Task: estimate the r²SCAN+rVV10 result for tetragonal BaHgIn3 (I4mm, No. 107).
Answer: density 7.88 g/cm³, decomposition energy ΔEd (compound minus competing phases) -10 meV/atom, cohesive energy per atom 2.70 eV per atom and density of states at the Fermi level 0.37 per eV per atom

Q: What does PBE give for trigonal ZnSnTeO6 (P312, No. 149)?
A: The magnetic moment is 0.00 μ_B/atom.

Q: What does a learned potential, harmonic, on a structure that the potential relaxed and DFT didn't give for Y2IClO6 (P21212) (element: I)?
A: The minimum optical mode frequency at Γ from a machine-learning force field (MLFF, imaginary modes negative) is 38 cm-1, the MLIP highest zone-center phonon frequency without the non-analytical correction is 801 cm-1, the MLIP-predicted frequency of the softest cell-doubling mode (negative for an unstable mode) is 25 cm-1, the largest imaginary phonon frequency from a machine-learning potential (given as negative, 0 if none) is 0 cm-1, the highest phonon wavenumber calculated with a machine-learning force field is 842 cm-1 and the first moment of the normalised phonon DOS from a machine-learned potential is 363 cm-1.

Task: estimate the r²SCAN+D4 result for cubic Ga2ZrCl6 (Fm-3m, No. 225).
Answer: magnetic moment 0.00 μ_B/atom

Q: What does a calculation of effective masses (r²SCAN on HSE06+D3's structure, without spin-orbit coupling) give for rhombohedral Cd2SBr2 (R-3m, No. 166)?
A: The smallest principal effective mass of holes is 1.10 m0, the effective hole mass mh* along the direction of largest mass is 12.77 m0, the VB1–VB2 splitting at the VBM is 0.00 eV, the minimum CB to CB+1 separation ΔE_min around the CBM is 2.64 eV and the minimum splitting between the top two valence bands near the VBM is 0.00 eV.

Task: estimate the HSE06 result for orthorhombic LiCaN (Pnma, No. 62).
Answer: magnetic moment 0.00 μ_B/atom

Task: estimate the the learned potential PET-MAD, at its own relaxed structure and not DFT's result for cubic MoAl3 (Pm-3n, No. 223).
Answer: MLIP-relaxed volume 15.66 Å³/atom, formation energy from a machine learning potential at its own optimized geometries 0.024 eV per atom and MLIP energy above competing phases (MLIP-relaxed structures) 376 meV/atom
Experimentally, MoAl3 (Cm) has a volume of 15.11 Å³/atom (diffraction).

Task: estimate the r2SCAN result for trigonal Bi2UO6 (P-3m1, No. 164).
Answer: heat of formation -2.21 eV per atom

Task: estimate the r²SCAN, averaged at 300 K result for orthorhombic Be2Ga2O5 (C2221, No. 20).
Answer: ⟨mh*⟩ 3.61 m0

Q: What does r2SCAN give for triclinic KNaSb2S4 (P1, No. 1)?
A: The density is 3.19 g/cm³, the decomposition energy ΔEd (compound minus competing phases) is 23 meV/atom and the cohesive energy per atom is 3.17 eV per atom.

Task: estimate the r2SCAN result for Al3AsS6 (R3).
Answer: magnetic moment 0.00 μ_B/atom

Q: What does PBEsol give for Zr5Pb3O (P63/mcm)?
A: The ρel-ph (T = 300 K, lowest-resistivity direction) is 28.42 μΩ·cm, the electrical resistivity anisotropy ratio (max/min) is 5.29, the phonon-limited electrical resistivity at 77 K from the Ziman formula is 10.19 μΩ·cm, the relative temperature coefficient of the electron-phonon resistivity, d(ln ρ)/dT, at 300 K is 0.362 % per K, the τ_Drude(300 K) is 9.8 fs and the ħω_p (PBEsol) is 2.83 eV.

Q: What does r2SCAN give for orthorhombic La2PdSn4 (Amm2, No. 38)?
A: The phonon-limited resistivity at 300 K along the most conductive direction (r2SCAN) is 36.07 μΩ·cm.

Task: estimate the r2SCAN result for Ru2VGa (P4/mmm).
Answer: current spin polarization (I_maj − I_min)/(I_maj + I_min) 0.0 %, minimum plasma frequency over all directions 1.08 eV, max. eigenvalue of the ωp tensor 1.15 eV, ρλ figure of merit 112.4 10⁻¹⁶ Ω m², resistivity × electron MFP, best axis 109.9 10⁻¹⁶ Ω m² and ρλ along the worst axis 113.7 10⁻¹⁶ Ω m²

Task: estimate the r²SCAN+rVV10 with independent particles and HSE06's gap, at 589 nm result for hexagonal Na4ZnPCl3 (P63/mmc, No. 194).
Answer: birefringence Δn at 589 nm for a photon energy below the direct gap 0.407 and real part of the refractive index at 589 nm (provided the direct gap exceeds the photon energy) 2.12

Task: estimate the r²SCAN+D4 with spin-orbit coupling result for monoclinic TeIBr (P21/m, No. 11) (element: I).
Answer: main component Vzz of the iodine EFG tensor 106.21 10²¹ V/m², I quadrupolar asymmetry parameter ηQ 0.02, quadrupole coupling constant (QCC) of iodine-127 1766.9 MHz and highest ¹²⁷I NQR frequency 530.0 MHz

Task: estimate the r²SCAN+rVV10 result for monoclinic SrZnAsP (P21/m, No. 11).
Answer: heat of formation -0.85 eV per atom

Q: What does r2SCAN give for a tetragonal CaPd2Si2(101) slab (I4/mmm, No. 139)?
A: The surface formation energy is 1.24 J/m^2.

Q: What does PBEsol give for 4Hb-TaSe2 (wavelength: 633, thickness: 200)?
A: The second-highest principal plasma energy divided by the highest is 1, the 633 nm reflectivity is 27 %, the −ε1/ε2 at 633 nm is 0.00, the L* value is 57, the color coordinate a* is 7 and the CIELAB b* is -11.

Q: What does PBEsol give for tetragonal HfTcH (P4/mmm, No. 123)?
A: The calculated bandgap is 0.00 eV.

Q: What does r²SCAN+rVV10 give for monoclinic CaGeP2S6 (Pc, No. 7)?
A: The density is 2.81 g/cm³, the decomposition energy ΔEd (compound minus competing phases) is 20 meV/atom and the cohesive energy per atom is 3.95 eV per atom.

Q: What does HSE06 give for orthorhombic YF3 (Cmcm, No. 63)?
A: The calculated smallest direct band-gap energy Eg,dir is 9.97 eV.

Task: estimate the r2SCAN result for Li5BCH2 (P-6m2).
Answer: density 1.10 g/cm³, decomposition energy ΔEd (compound minus competing phases) 30 meV/atom, cohesive energy per atom 3.26 eV per atom and density of states at the Fermi level 0.12 per eV per atom

Q: What does r²SCAN+rVV10 give for hexagonal Pr2Ru3Rh3B4 (P6/mmm, No. 191)?
A: The heat of formation is -0.59 eV per atom.